Computed values

Within r2SCAN+D4, Li2BiSeBr3 (#156) is found to have a holes' least distance to the next band, among the states near their edge of 0.65 eV, a hole mass in the lightest direction of 1.99 mₑ, a hole mass in the heaviest direction of 7.40 mₑ, a holes' distance to the next band at their edge of 0.90 eV and a mean hole mass within the layers of 1.99 mₑ.
GaTeI (#164) was studied in r2SCAN+D4, where its holes' least distance to the next band, among the states near their edge equals 0.00 eV, its hole mass in the lightest direction equals 1.56 mₑ, its hole mass in the heaviest direction equals 22.71 mₑ, its holes' distance to the next band at their edge equals 0.00 eV and its mean electron mass within the layers equals 0.23 mₑ.
Within r2SCAN+D4, SbSeBr (#62) is found to have a holes' least distance to the next band, among the states near their edge of 0.29 eV, a hole mass in the lightest direction of 0.76 mₑ, a hole mass in the heaviest direction of 1.43 mₑ and a holes' distance to the next band at their edge of 0.46 eV.
Within r2SCAN+D4, Cu2WSe4 (#28) is found to have a holes' least distance to the next band, among the states near their edge of 0.00 eV, a hole mass in the lightest direction of 0.72 mₑ, a hole mass in the heaviest direction of 1.43 mₑ, a holes' distance to the next band at their edge of 0.04 eV, a ratio of the heaviest to the lightest hole mass within the layers of 2.0 and a hole mass in the lightest direction within the layers of 0.72 mₑ.
BiCdAsBr2 (#156) was studied in r2SCAN+D4, where its holes' least distance to the next band, among the states near their edge equals 0.00 eV, its hole mass in the lightest direction equals 0.71 mₑ, its hole mass in the heaviest direction equals 0.75 mₑ, its holes' distance to the next band at their edge equals 0.00 eV and its mean hole mass within the layers equals 0.71 mₑ.
TiGeTe6 (#12) was studied in r2SCAN+D4, where its holes' least distance to the next band, among the states near their edge equals 0.17 eV, its hole mass in the lightest direction equals 0.19 mₑ, its hole mass in the heaviest direction equals 5.32 mₑ, its holes' distance to the next band at their edge equals 0.37 eV, its mean mass of the heavier carrier equals 0.33 mₑ and its contrast between the electrons' and the holes' directions equals 2.5.
GaTeCl (#58) was studied in r2SCAN+D4, where its holes' least distance to the next band, among the states near their edge equals 0.00 eV, its hole mass in the lightest direction equals 0.21 mₑ, its hole mass in the heaviest direction equals 3.02 mₑ, its holes' distance to the next band at their edge equals 0.15 eV, its ratio of the heaviest to the lightest hole mass within the layers equals 4.5 and its hole mass in the lightest direction within the layers equals 0.21 mₑ.
Within r2SCAN+D4, ZrGeTe4 (#36) is found to have a holes' least distance to the next band, among the states near their edge of 0.14 eV, a hole mass in the lightest direction of 0.32 mₑ, a hole mass in the heaviest direction of 0.86 mₑ, a holes' distance to the next band at their edge of 0.24 eV, a ratio of the heaviest to the lightest hole mass within the layers of 2.7 and a hole mass in the lightest direction within the layers of 0.32 mₑ.
GaCrO3 (#161) was studied in r2SCAN+U, where its holes' least distance to the next band, among the states near their edge equals 0.05 eV, its hole mass in the lightest direction equals 1.73 mₑ, its hole mass in the heaviest direction equals 4.81 mₑ, its holes' distance to the next band at their edge equals 0.27 eV, its distance from the electrons' edge to the other spin's equals 0.65 eV and its distance from the holes' edge to the other spin's equals 1.41 eV.
Within r2SCAN+D4, grumiplucite (Bi2HgS4) is found to have a holes' least distance to the next band, among the states near their edge of 0.02 eV, a hole mass in the lightest direction of 0.43 mₑ, a hole mass in the heaviest direction of 3.78 mₑ, a holes' distance to the next band at their edge of 0.11 eV and a greatest mass of either carrier in any direction of 3.78 mₑ.
Within r2SCAN+D4, LuSeI (#59) is found to have a holes' least distance to the next band, among the states near their edge of 0.03 eV, a hole mass in the lightest direction of 0.31 mₑ, a hole mass in the heaviest direction of 2.07 mₑ, a holes' distance to the next band at their edge of 0.10 eV, a ratio of the heaviest to the lightest electron mass within the layers of 4.2 and an electron mass in the lightest direction within the layers of 0.30 mₑ.
Bi2O2S (#58) was studied in r2SCAN+D4, where its holes' least distance to the next band, among the states near their edge equals 0.00 eV, its hole mass in the lightest direction equals 0.48 mₑ, its hole mass in the heaviest direction equals 26.27 mₑ and its holes' distance to the next band at their edge equals 0.04 eV.
Within r2SCAN+D4, Hg2AsCl (P2/m) is found to have a holes' least distance to the next band, among the states near their edge of 0.37 eV, a hole mass in the lightest direction of 0.12 mₑ, a hole mass in the heaviest direction of 4.69 mₑ, a holes' distance to the next band at their edge of 0.49 eV and a mean mass of the heavier carrier of 0.32 mₑ.
Zn2P2S6 (#12) was studied in r2SCAN+D4, where its holes' least distance to the next band, among the states near their edge equals 0.41 eV, its hole mass in the lightest direction equals 0.53 mₑ, its hole mass in the heaviest direction equals 6.24 mₑ, its holes' distance to the next band at their edge equals 0.75 eV, its mean hole mass within the layers equals 0.53 mₑ and its distance from the electrons' edge to the other spin's equals 0.00 eV.
rhombohedral BiI3 (#148) was studied in r2SCAN+D4, where its holes' least distance to the next band, among the states near their edge equals 0.01 eV, its hole mass in the lightest direction equals 2.13 mₑ, its hole mass in the heaviest direction equals 2.78 mₑ, its holes' distance to the next band at their edge equals 0.20 eV, its mean mass of the heavier carrier equals 2.31 mₑ and its ratio of the heavier carrier's mean mass to the lighter one's equals 2.47.
GaGe2As (#160) was studied in r2SCAN+D4, where its holes' least distance to the next band, among the states near their edge equals 0.00 eV, its hole mass in the lightest direction equals 0.23 mₑ, its hole mass in the heaviest direction equals 0.53 mₑ, its holes' distance to the next band at their edge equals 0.00 eV, its mean mass of the heavier carrier equals 0.29 mₑ and its contrast between the electrons' and the holes' directions equals 3.2.
LiIBr2 (#84) was studied in r2SCAN+D4, where its holes' least distance to the next band, among the states near their edge equals 0.63 eV, its hole mass in the lightest direction equals 1.02 mₑ, its hole mass in the heaviest direction equals 1.94 mₑ, its holes' distance to the next band at their edge equals 0.84 eV and its limited density-of-states mass of the electrons equals 3.16 mₑ.
Sr2NiIrO6 (#12) was studied in r2SCAN+U, where its holes' least distance to the next band, among the states near their edge equals 0.01 eV, its hole mass in the lightest direction equals 2.99 mₑ, its hole mass in the heaviest direction equals 4.67 mₑ and its holes' distance to the next band at their edge equals 0.08 eV.
Within r2SCAN+D4, LuHS (P-6m2) is found to have a holes' least distance to the next band, among the states near their edge of 1.56 eV, a hole mass in the lightest direction of 0.17 mₑ, a hole mass in the heaviest direction of 0.98 mₑ and a holes' distance to the next band at their edge of 1.64 eV.
AlSi3C3N (#20) was studied in r2SCAN+D4, where its holes' least distance to the next band, among the states near their edge equals 0.01 eV, its hole mass in the lightest direction equals 0.67 mₑ, its hole mass in the heaviest direction equals 1.03 mₑ and its holes' distance to the next band at their edge equals 0.06 eV.
Within r2SCAN+U, CuCrO2 (I41/amd) is found to have a holes' least distance to the next band, among the states near their edge of 0.01 eV, a hole mass in the lightest direction of 4.75 mₑ, a hole mass in the heaviest direction of 6.55 mₑ, a holes' distance to the next band at their edge of 0.24 eV, a distance from the electrons' edge to the other spin's of 0.00 eV and a distance from the holes' edge to the other spin's of 0.00 eV.
Within r2SCAN+D4, TaNS (#59) is found to have a holes' least distance to the next band, among the states near their edge of 0.44 eV, a hole mass in the lightest direction of 0.15 mₑ, a hole mass in the heaviest direction of 2.38 mₑ, a holes' distance to the next band at their edge of 0.52 eV and a mean hole mass within the layers of 0.20 mₑ.
Experimentally, WSe2 (monolayer, P63/mmc) has a hole mass of 0.45 m_e (monolayer, temperature dependence of Shubnikov-de Haas oscillation amplitude). 2H-WSe2 was studied in r2SCAN+D4, where its holes' least distance to the next band, among the states near their edge equals 0.42 eV, its hole mass in the lightest direction equals 0.80 mₑ, its hole mass in the heaviest direction equals 0.94 mₑ, its holes' distance to the next band at their edge equals 1.01 eV and its mean electron mass within the layers equals 0.55 mₑ.
Within r2SCAN+D4, BC2N (Pmm2) is found to have a holes' least distance to the next band, among the states near their edge of 1.13 eV, a hole mass in the lightest direction of 0.20 mₑ, a hole mass in the heaviest direction of 5.29 mₑ and a holes' distance to the next band at their edge of 1.17 eV.
Within r2SCAN+U+rVV10, MnPtBr6 (#148) is found to have a holes' least distance to the next band, among the states near their edge of 0.00 eV, a hole mass in the lightest direction of 1.89 mₑ, a hole mass in the heaviest direction of 3.26 mₑ and a holes' distance to the next band at their edge of 0.06 eV.
Within r2SCAN+U, Tl2NiMnO6 (#11) is found to have a holes' least distance to the next band, among the states near their edge of 0.35 eV, a hole mass in the lightest direction of 1.06 mₑ, a hole mass in the heaviest direction of 8.20 mₑ, a holes' distance to the next band at their edge of 0.42 eV, a distance from the electrons' edge to the other spin's of 0.00 eV and a distance from the holes' edge to the other spin's of 0.00 eV.
Within r2SCAN+D4, CuHgSeBr (#51) is found to have a holes' least distance to the next band, among the states near their edge of 0.00 eV, a hole mass in the lightest direction of 0.92 mₑ, a hole mass in the heaviest direction of 28.52 mₑ, a holes' distance to the next band at their edge of 0.15 eV, a ratio of the heaviest to the lightest hole mass within the layers of 3.7 and a hole mass in the lightest direction within the layers of 0.92 mₑ.
Within r2SCAN+U+rVV10, Na2VBr2Cl2 (#65) is found to have a holes' least distance to the next band, among the states near their edge of 0.00 eV, a hole mass in the lightest direction of 11.65 mₑ, a hole mass in the heaviest direction of 41.57 mₑ and a holes' distance to the next band at their edge of 0.07 eV.
Au2SO4 (Ccce) was studied in r2SCAN+D4, where its holes' least distance to the next band, among the states near their edge equals 0.59 eV, its hole mass in the lightest direction equals 0.30 mₑ, its hole mass in the heaviest direction equals 3.32 mₑ, its holes' distance to the next band at their edge equals 0.78 eV and its mean hole mass within the layers equals 0.45 mₑ.
BiSI (#59) was studied in r2SCAN+D4, where its holes' least distance to the next band, among the states near their edge equals 0.00 eV, its hole mass in the lightest direction equals 0.22 mₑ, its hole mass in the heaviest direction equals 3.89 mₑ, its holes' distance to the next band at their edge equals 0.35 eV and its mean electron mass within the layers equals 0.16 mₑ.
Within r2SCAN+D4, ZrSeS (#156) is found to have a holes' least distance to the next band, among the states near their edge of 0.00 eV, a hole mass in the lightest direction of 0.35 mₑ, a hole mass in the heaviest direction of 1.54 mₑ and a holes' distance to the next band at their edge of 0.00 eV.
YSI (#59) was studied in r2SCAN+D4, where its holes' least distance to the next band, among the states near their edge equals 0.00 eV, its hole mass in the lightest direction equals 0.83 mₑ, its hole mass in the heaviest direction equals 1.42 mₑ, its holes' distance to the next band at their edge equals 0.20 eV, its ratio of the heaviest to the lightest electron mass within the layers equals 1.2 and its electron mass in the lightest direction within the layers equals 1.06 mₑ.